DFT results

tetragonal InZn2SrGe in I4mm, No. 107 by r2SCAN => density of states within about 0.2 eV of the Fermi energy 0.211 states/eV per atom
tetragonal Zn2SSe in I-42d, No. 122 by AM05 => average volume per atom 20.8 A^3/atom
tetragonal ZnFe3La2Sb4 in P-4m2, No. 115 by PBEsol => theoretical density 8.116 g/cc, mean nearest-neighbour (NN) spacing 2.690 angstrom, lattice parameter a 4.443 angstrom, lattice parameter c 10.34 angstrom, mean first-shell distance ⟨R⟩ for the Fe site 2.560 angstrom
cubic PtRhScLi in F-43m, No. 216 by WC => average volume per atom 14.7 A^3/atom
rhombohedral Mg3CdBe3S7 in R3m, No. 160 by PBEsol => average volume per atom 19.1 A^3/atom
hexagonal Ga2Ni4LuLa in P-6m2, No. 187 by r2SCAN => average volume per atom 16.8 A^3/atom
tetragonal GeS2 (germanium disulfide) in I-42d, No. 122, -1.5% uniaxial strain parallel to [001] by HSE06 => calculated minimum direct band gap 3.893 eV, strain energy 0.357 meV atom⁻¹, uniaxial stress (+ tensile, − compressive) -0.300 GPa
Mn6GaGe in P-6m2 by r2SCAN+rVV10 => average volume per atom 13.9 A^3/atom
SnPtS4 in P2/m by LDA (remark: doubtful: it relaxed to a cell whose proportions differ from the given one's by over 8%) => calculated minimum direct band gap 0.884 eV
orthorhombic SnCoFeCuGe in Pmma, No. 51, parallel spin alignment by LDA => maximum local spin moment 0.467 μ_B
tetragonal Ta8Sb in I4/mmm, No. 139 by PET-OMat-S (machine-learned potential) (remark: doubtful: the cell is unstable against strain in DFT) => elastic modulus C44 75.29 GPa, Poisson's ratio (Hill) 0.359, polycrystalline longitudinal sound velocity 3.954 km s⁻¹, transverse sound velocity vt of the polycrystalline aggregate 1.853 km s⁻¹, θD from elastic constants 234.2 K
In2Al4N3Sb3 in Cm by optPBE-vdW => calculated band gap Eg 0.00 eV
monoclinic WMoSb3 in Cm, No. 8, external pressure of 4 GPa by SOGGA11 => density of states within about 0.2 eV of the Fermi energy 0.434 states/eV per atom
tetragonal GaMn2Ta in P4/mmm, No. 123 by PBEsol+DMFT => maximum PM-phase persistent d-shell moment 0.974 μ_B, largest instantaneous d-shell moment m_inst 2.106 μ_B, mass enhancement factor 2.246
tetragonal InNiLa2Mg in P4/mmm, No. 123, +4.5% shear deformation between [110] and [001] by r2SCAN => calculated band gap Eg 0.00 eV
hexagonal Mo3NbS2Se6 in P-6m2, No. 187 by GFN1-xTB (tight binding) (remark: doubtful: it relaxed to a cell whose proportions differ from the given one's by over 8%; without LO-TO splitting) => highest optical phonon frequency at Γ 352 1/cm
rhombohedral Zn6S3Se2Te in R3m, No. 160, +4.5% shear deformation between [0001] and [1-100] by r2SCAN => strain energy 3.669 meV atom⁻¹, shear stress σs 1.161 GPa
orthorhombic AlGa2ScN4 in Pmm2, No. 25 by MVS => photon energy at which the absorption coefficient reaches 10 μm⁻¹ 4.238 eV, reflectance at 589 nm 16.31 %, refractive index at 589 nm 2.355, optical extinction coefficient at a wavelength of 589 nm 0.000, refractive index at 193 nm 2.770, optical extinction coefficient at a wavelength of 193 nm 1.654
rhombohedral CoIrGe2Si2 in R-3m, No. 166 by MACE-MPA-0 (machine-learned potential) => ΔHf -0.29 eV atom⁻¹
PtSn4-type Sn4Ir by PBEsol => average volume per atom 22.8 A^3/atom [experimental value: Sn4Ir (I41/acd): volume = 22.66 Å³/atom (diffraction)]
KNi2IO6 in R3 by PET-OMat-S (machine-learned potential) (remark: not the ground state) => frequency of the lowest Γ-point optical mode (negative values denote imaginary frequencies) 123.2 1/cm
CuCN2 in P63/mmc by PBEsol => ΔHf 0.36 eV atom⁻¹
tetragonal In3CuSr in I4mm, No. 107 by r2SCAN => density of states within about 0.2 eV of the Fermi energy 0.356 states/eV per atom
monoclinic InZnGeN3 in Cc, No. 9 by r2SCAN+rVV10 => calculated band gap Eg 1.34 eV